First-principles data

| formula | symmetry | method | result | experimental value |
|---|---|---|---|---|
| CeO6Th2 | Immm, No. 71 | HSE | calculated least direct gap 3.51 eV | - |
| BaPd2S4 | P21/m, No. 11 | HSE | calculated least direct gap 2.00 eV; calculated band gap with spin-orbit coupling 1.79 eV | - |
| double perovskite Ca2O6TeZn | - | HSE | calculated least direct gap 4.28 eV | - |
| LaTe4Tl | P4/nbm, No. 125 | HSE | calculated least direct gap 1.69 eV; calculated band gap with spin-orbit coupling 0.70 eV | - |
| CrFO4Y | C2/m, No. 12 | HSE | calculated least direct gap 3.96 eV; calculated band gap with spin-orbit coupling 3.78 eV | - |
| Sc2Ge2O7 (scandium digermanate) | P21/c, No. 14 | HSE | calculated least direct gap 5.81 eV | - |
| CuKTe2 | P21/c, No. 14 | HSE | calculated least direct gap 1.63 eV; calculated band gap with spin-orbit coupling 1.27 eV | - |
| Ba2ZnV2O8 | P21/c | HSE | calculated least direct gap 5.17 eV | - |
| tetragonal double perovskite CdO6Sr2W | - | HSE | calculated least direct gap 4.72 eV; calculated band gap with spin-orbit coupling 4.64 eV; density 6.92 g/cm³; energy above competing phases 19 meV/atom | - |
| GdNaO2 | R-3m, No. 166 | HSE | calculated least direct gap 5.71 eV; calculated band gap with spin-orbit coupling 5.57 eV | - |
| O6Sr2TeZn | C2/m, No. 12 | HSE | calculated least direct gap 3.54 eV | band gap = 4.14 eV (powder, 298 K, diffuse reflectance) |
| Sr2SeS | R-3m | r²SCAN | calculated least direct gap 3.24 eV | - |
| RbInMo2O8 (rubidium indium molybdate) | P-3m1, No. 164 | HSE | calculated least direct gap 5.85 eV; density 3.72 g/cm³; energy above competing phases -52 meV/atom | - |
| Ag2BaSnTe4 | I222, No. 23 | HSE | calculated least direct gap 0.23 eV; calculated band gap with spin-orbit coupling 0.33 eV | - |
| ordered Ga0.5Al0.5N | P3m1, No. 156 | HSE | calculated least direct gap 4.25 eV; calculated band gap with spin-orbit coupling 4.24 eV | - |
| LaB2O4Cl | P-1 | r²SCAN | calculated least direct gap 4.99 eV | - |